DFT results

LaGa2Sb in P4/mmm, No. 123 / MS-B86bl / electronic density of states near the Fermi level (within about 0.2 eV) 0.407 states/eV per atom
FeGeF6 in R-3, No. 148 / LDA+U (remark: doubtful: the run may have ended in a false, metastable or unconverged electronic or spin state) / electronic density of states near the Fermi level (within about 0.2 eV) 0.629 states/eV per atom / spin polarization P close to the Fermi level -99.98 %
Zr3In in Pm-3n / TPSS / electronic density of states near the Fermi level (within about 0.2 eV) 1.153 states/eV per atom
TaRhNiLi in I-4m2, No. 119 / DFT (r2SCAN) / electronic density of states near the Fermi level (within about 0.2 eV) 0.413 states/eV per atom / average electron speed at the Fermi level 4.809 10⁵ m/s
TaNiP in P-6m2, No. 187 / DFT (r2SCAN) / electronic density of states near the Fermi level (within about 0.2 eV) 0.154 states/eV per atom / average electron speed at the Fermi level 3.776 10⁵ m/s / Drude plasma frequency for light polarized along c 1.927 eV / product of resistivity and electron mean free path, averaged over directions 54.49 10⁻¹⁶ Ω m² / in-plane ρ0 × λ (⊥ c) 54.18 10⁻¹⁶ Ω m² / ρλ figure of merit for c-axis transport 55.11 10⁻¹⁶ Ω m²
W2AlC in P63/mmc, No. 194, -2.25% biaxial strain in the (10-10) plane / DFT (PBEsol) / electronic density of states near the Fermi level (within about 0.2 eV) 0.558 states/eV per atom / total energy per atom referenced to zero strain 17.82 meV per atom / average in-plane normal stress (+ tensile, − compressive) -10.05 GPa
Ca2PdCuP2 in P-6m2, No. 187 / SCAN / electronic density of states near the Fermi level (within about 0.2 eV) 0.201 states/eV per atom
Ta2ZrAsP2 in Amm2, No. 38 / r2SCAN+SOC / electronic density of states near the Fermi level (within about 0.2 eV) 0.676 states/eV per atom
Zr2NbC3 in I4/mmm, No. 139 / DFT (LDA) / electronic density of states near the Fermi level (within about 0.2 eV) 0.263 states/eV per atom
Sc4AsSb2Bi in P2/m, -1.2% biaxial strain in the (001) plane / OFR2 / electronic density of states near the Fermi level (within about 0.2 eV) 0.164 states/eV per atom
Mg3YPd4 in P4/mmm / DFT (LDA) / electronic density of states near the Fermi level (within about 0.2 eV) 0.354 states/eV per atom
Ni3InSn2 in P6/mmm, No. 191, +3% biaxial strain in the (0001) plane / WC / electronic density of states near the Fermi level (within about 0.2 eV) 0.377 states/eV per atom
Y2AgAuTe in P-6m2, No. 187 / hybrid DFT (HSE06) / electronic density of states near the Fermi level (within about 0.2 eV) 0.769 states/eV per atom / elastic modulus C11 77.74 GPa / elastic modulus C12 67.54 GPa / elastic modulus C13 54.01 GPa / elastic modulus C33 68.97 GPa / elastic modulus C44 -22.90 GPa
Zr2PtPdAl2 in P-6m2, No. 187 / hybrid DFT (HSE06) / electronic density of states near the Fermi level (within about 0.2 eV) 0.489 states/eV per atom
D022 MoNi3 in I4/mmm, No. 139 / DFT (r2SCAN) / electronic density of states near the Fermi level (within about 0.2 eV) 0.720 states/eV per atom / average electron speed at the Fermi level 3.251 10⁵ m/s / Voigt–Reuss–Hill shear modulus 103.7 GPa / aggregate Young's modulus Y (VRH) 274.0 GPa / elastic modulus C11 344.8 GPa / elastic modulus C12 225.2 GPa
CoNi in R-3m, No. 166 / HISS / electronic density of states near the Fermi level (within about 0.2 eV) 0.107 states/eV per atom / spin polarization P close to the Fermi level 100 % / maximum spin magnetic moment on a single atom 1.817 μ_B; vs measured: CoNi (alloy, Fm-3m): ordered moment = 1.8 μB (for Co, neutron diffuse scattering)
TaB3 in C2/m, No. 12, on the lattice of VB3 / DFT (r2SCAN) / electronic density of states near the Fermi level (within about 0.2 eV) 0.085 states/eV per atom
Cs2KAuF6 in Fm-3m, No. 225, on the lattice of Cs2KCuF6 / PBEsol+SOC (remark: doubtful: a missing or small moment may come from starting with too little spin, or none) / electronic density of states near the Fermi level (within about 0.2 eV) 0.998 states/eV per atom
TaZrCGe in P-6m2, No. 187, on the lattice of HfZrCGe / DFT (r2SCAN) / electronic density of states near the Fermi level (within about 0.2 eV) 0.555 states/eV per atom
SrCo2O3 in Cmmm, No. 65 / DFT (r2SCAN) / electronic density of states near the Fermi level (within about 0.2 eV) 0.410 states/eV per atom / spin polarization P close to the Fermi level -47.79 %
elemental sodium in Im-3m, No. 229, -1.5% biaxial strain in the (111) plane / DFT (PBEsol) / electronic density of states near the Fermi level (within about 0.2 eV) 0.454 states/eV per atom / average electron speed at the Fermi level 10.73 10⁵ m/s / direction-averaged Drude plasma frequency 6.081 eV / ωp (basal plane) 6.083 eV / Drude plasma frequency for light polarized along c 6.075 eV / product of resistivity and electron mean free path, averaged over directions 13.79 10⁻¹⁶ Ω m²; vs measured: unstrained Na (Im-3m): plasma energy = 5.91 eV (from optical plasma edge, core polarisation neglected); unstrained Na (bcc, Im-3m): plasma energy = 5.71 eV (optical)
CaAu4ZnIn in I-4m2, No. 119 / HISS / electronic density of states near the Fermi level (within about 0.2 eV) 0.315 states/eV per atom
Hf3VAl2C2 in P3m1, No. 156 / WC (remark: doubtful: the average over energy may be far from the value at the Fermi level itself, and can even change the other way) / electronic density of states near the Fermi level (within about 0.2 eV) 0.463 states/eV per atom
SrMgZn in P4/nmm, No. 129 / vdW-DF3-opt2 / electronic density of states near the Fermi level (within about 0.2 eV) 0.688 states/eV per atom